According to DFT-PBEsol, ZnRuB4 (No. 25) (remark: doubtful: it includes the strain energy of another functional's geometry) has a formation energy of 0.14 eV/atom. According to MACE-MPA-0 (machine-learned potential), AlGa2As2Sb (No. 156) has a formation energy of -0.29 eV/atom. In experiments on FeSi (P213), the band gap is 0.06 eV (B20, approximate value). At the DFT-PBEsol level, epsilon-FeSi (P213) (remark: doubtful: the gap is so narrow that the bands may be crossed or inverted) shows a computed band gap of 0.13 eV. At the SCAN level, N substituting for O (site 2 of 3) in moganite (SiO2) (C2/c) (8.33% N) shows a net spin moment of the cell of 1 μB and a largest spin moment on one atom of 0.594 μB. According to revPBE, a (1 0 0) slab of Al2InAs3 (No. 119) (8.2 Å film) (remark: doubtful: it includes the strain energy of another functional's geometry) has a surface energy of 0.54 J/m2. At the PET-OMat-S+D3(BJ) (machine-learned potential) level, Mg5PbS2Se4 (No. 8) shows a volume of 26.4 Å³/atom. At the DFT-PBE level, a 2D sheet of Sn2Pb2Se5S shows a density of states within about 0.4 eV of the Fermi level of 0.333 states/eV per atom. At the GFN1-xTB (tight binding) level, Si3C (No. 44) shows a longitudinal speed of sound in a polycrystal of 9.394 km/s, a transverse speed of sound in a polycrystal of 5.160 km/s and an elastic Debye temperature of 677.4 K. When undoped InGaS3 (P61) is measured, the band gap is 2.73 eV (imaging spectroscopic ellipsometry). At the PBE+D3 level, Pb substituting for In (4-fold site) in InGaS3 (P1) (1 in 6) (remark: doubtful: the moment doesn't fit the electron count, so bands are partly filled on this k-mesh) shows a computed widest gap near the Fermi level of 0.371 eV and a computed gap between filled and empty levels of 0.000 eV. According to DFT-PBE, a (11-20) slab of WC-type molybdenum monocarbide (4.4 Å film) has a surface energy of 3.36 J/m2. At the DFT-PBEsol level, a slab cut parallel to the (11-20) plane of AuPd (about 8 Å thick ({110} on the underlying cubic axes), with Ag for the outermost Pd) shows a work function of 4.83 eV. According to DFT (r2SCAN), a (0 0 1) slab of GaAu (No. 62) (12.6 Å film) has a surface energy of 0.96 J/m2.